Calculated properties

compound & space group & case & functional & remark & atomic volume [A^3/atom] & experiment \\
\hline
tetragonal MnFeIr2 & I-4m2 & - & r2SCAN & - & 13.5 & - \\
trigonal In4Al2AsP5 & P3m1 & - & SCAN & - & 24.1 & - \\
monoclinic SnPtO4 & P2/m & - & PBEsol & - & 11.4 & - \\
trigonal Mg2Zn2S3Se & P3m1 & - & r2SCAN & - & 22.0 & - \\
tetragonal InGa4P5 & I-4 & - & GFN1-xTB (tight binding) & - & 23.0 & - \\
orthorhombic NOF & P2_12_12_1 & at 1.5 gigapascals & LDA & doubtful: it relaxed to a cell whose proportions differ from the given one's by over 8% & 11.2 & - \\
monoclinic PbHfO3 & Cm & - & SevenNet-0 (machine-learned potential) & - & 14.5 & PbHfO3 (Pbam): volume = 14.12 Å³/atom (diffraction) \\
rhombohedral La4Ti3O12 & R-3 & under biaxial strain of +1.5% in the (0001) plane & r2SCAN & - & 12.6 & unstrained La4Ti3O12 (R-3): volume = 12.33 Å³/atom (diffraction) \\
MgTa2O6 & Imm2 & - & r2SCAN & - & 12.1 & MgTa2O6 (P42/mnm): volume = 11.38 Å³/atom (diffraction) \\
hexagonal BaPdO3 & P6_3mc & - & OFR2 & - & 14.8 & - \\
tetragonal CsNaHgSe2 & I-4m2 & - & r2SCAN & - & 30.9 & - \\
trigonal Mg2BeP2 & P3m1 & - & PET-OMAD-S (machine-learned potential) & - & 17.4 & - \\
trigonal HgZnSe2 & P3m1 & - & r2SCAN & - & 26.0 & - \\
monoclinic KSeO2F & P2_1/m & under uniaxial strain of +1.6% in the [100] direction & MACE-MPA-0 (machine-learned potential) & - & 20.8 & - \\
orthorhombic YScInN3 & Imm2 & - & PET-OMat-S+D3(BJ) (machine-learned potential) & - & 12.8 & - \\
ScGe2SbTe5 & Cm & - & ωB97X & - & 33.1 & - \\
Sc2PBi & P63/mmc & +1.5% biaxial strain in the (11-20) plane & OFR2 & - & 22.3 & - \\
rhombohedral RbClF6 & R-3m & - & TM & - & 14.9 & - \\
half-Heusler MgCuSb & F-43m & - & LDA & - & 19.0 & volume = 19.55 Å³/atom (diffraction) \\
Sb3InSe2S2Te2 & Cm & - & rVV10 & - & 28.5 & - \\
tetragonal Ba2VO4 & I4/mmm & - & PBEsol & - & 14.4 & - \\
hexagonal ZrIrGe & P-6m2 & - & r2SCAN & - & 16.8 & - \\
tetragonal Zr2Sb & P4/nmm & - & PBEsol & - & 21.9 & - \\
Mg2Pd2Al & Immm & +1% uniaxial strain along [001] & EAM (force field) & doubtful: it relaxed to a cell whose proportions differ from the given one's by over 8% & 19.3 & - \\
inverse perovskite La3InO & - & at 1.5 gigapascals & HSE06 & - & 25.7 & - \\
cubic Ba2AsTaO6 & Fm-3m & - & PBEsol & - & 14.0 & - \\
rhombohedral PbSn4S5 & R-3m & - & PET-OMat-S (machine-learned potential) & - & 25.4 & - \\
tetragonal Bi2OS2 & P4/nmm & - & HSE06+D3 & - & 21.5 & - \\
trigonal YAlN2 & P3m1 & under uniaxial strain of -1.5% in the [1-100] direction & PET-OMat-S (machine-learned potential) & - & 14.4 & - \\
cubic RbCsO & F-43m & - & LAK & - & 29.1 & - \\
beta-Ga2O3 & - & under biaxial strain of +3% in the (010) plane & HSE06 & - & 11.0 & unstrained Ga2O3 (C2/m): volume = 10.44 Å³/atom (273 K, diffraction) \\
rhombohedral Si3C & R3m & at 10 gigapascals & PBEsol & - & 13.1 & - \\